First-principles data

According to PBE+D3, MnP-type rhodium germanide has a formation energy of -0.58 eV/atom. As measured, RhGe (Pnma) has a formation enthalpy of -113.8 kJ/mol, or -0.5897 eV/atom (direct synthesis calorimetry).
According to OFR2, β-AgI (space group P63mc) has a cell length a of 4.586 Å and a lattice parameter c of 7.477 Å. In experiments on AgI (P63mc), a = 4.592, c = 7.512 Å (β, wurtzite, 300 K).
At the vdW-DF-cx level, cadmium chromium sulfide thiospinel shows a V/N of 18.9 A^3/atom. Measurements on it find a volume of 19.05 Å³/atom (diffraction).
According to r2SCAN+D3, calomel (mercurous chloride) (remark: without LO-TO splitting) has an ω_max(Γ) of 268 1/cm. When it is measured, the highest zone-centre phonon is 275 cm⁻¹ (Raman scattering).